We ran SCAN on TaVPd₂Al₂ (#115) and found that its volume is 17.1 Å³ per atom.
When Sr₂Sc₂O₅ (#12) is calculated with SevenNet-0 (machine-learned potential), the formation energy is -3.19 eV per atom.
When α-MoTe₂ ((0001) in-plane biaxial strain of -2%) is calculated with BEEF-vdW, the calculated smallest direct gap is 1.142 eV. When MoTe2 (P63/mmc) is measured, the smallest direct gap is 1.06 eV (roughly, as the A exciton's energy, at an unstated temperature, by spectroscopic ellipsometry, on exfoliated multilayer flakes).
We ran rev-vdW-DF2 on ZnSiN₂ (#160) (remark: without LO-TO splitting) and found that its highest zone-center phonon is 982 cm⁻¹.
We ran HSE06 on Mg₂ZnSSeTe (#5) and found that its calculated band gap is 2.61 eV.
We ran MACE-MPA-0 (machine-learned potential) on Ga₃AlSbN₃ (#6) and found that its volume is 16.1 Å³ per atom.
We ran HSE12 on NiAs-type MgSe (#194) ((0001) in-plane biaxial strain of -0.75%) and found that its volume is 20.0 Å³ per atom.
We ran PBEsol on TiMo₂Co (#44) and found that its density of states within about 0.2 eV of the Fermi level is 0.986 states/eV per atom, its mean Fermi velocity is 2.906 10⁵ m/s, its spin polarisation near the Fermi level is -5.10 % and its largest spin moment on one atom is 1.079 μB.
We ran r²SCAN on Pt₅Sn (#189) and found that its volume is 16.0 Å³ per atom.
We ran r²SCAN on InGaP2 (P-4m2) (3 + 3 superlattice) and found that its density is 4.467 g/cm³, its mean distance to the nearest neighbour is 2.448 Å, its lattice constant a is 4.004 Å, its lattice constant c is 17.14 Å, its mean distance from In to its 4 nearest neighbours is 2.528 Å and its mean distance from Ga to its 4 nearest neighbours is 2.394 Å.
When Al₂PSb (#156) ((0001) in-plane biaxial strain of +3%) is calculated with SCAN0, the volume is 25.5 Å³ per atom.
We ran r²SCAN on AgAsCO (#11) and found that its electron effective mass is 0.60 electron masses.
When Li₂AcAlTe₂SeS (#8) is calculated with r²SCAN, the static dielectric constant is 15.2.
When Cd₂OTe (#122) ((001) in-plane biaxial strain of +3%) is calculated with optB88-vdW, the density of states within about 0.2 eV of the Fermi level is 0.176 states/eV per atom.
When FeCoNi (I4mm) is calculated with r²SCAN, the volume is 11.1 Å³ per atom.
When CaLaYZn (#139) is calculated with HSE06, the density of states within about 0.2 eV of the Fermi level is 0.611 states/eV per atom.
When Hf₃SSe₄Te (#156) is calculated with r2SCAN+D3(BJ) (remark: without LO-TO splitting), the highest zone-center phonon is 299 cm⁻¹.
We ran r2SCAN+D3(BJ) on CH₃Cl (#36) (at 1.5 gigapascals) and found that its lowest optical phonon at the zone centre (negative if imaginary) is 96.43 cm⁻¹.
We ran PBEsol on RbK₂TaSe₄ (#121) and found that its electron effective mass is 1.00 electron masses.
When YTlSSe (#187) is calculated with LDA, the formation energy is -1.51 eV per atom.
We ran r²SCAN on Ti₆NbMoGe₄ (#12) and found that its mean distance from the Nb site to its 12 nearest neighbours is 2.822 Å.
We ran PBEsol on palmierite-type Ba₃Nb₂O₈ (#166) ((10-10) in-plane biaxial strain of -2%) (remark: without LO-TO splitting) and found that its highest zone-center phonon is 864 cm⁻¹.
When beta-Si₃N₄ is calculated with r²SCAN, the calculated band gap is 4.99 eV. In the lab, Si3N4 (amorphous) shows a band gap of 4.8 eV (photoelectron spectroscopy).
We ran PBEsol on LiGeP (#156) and found that its formation energy is -0.30 eV per atom.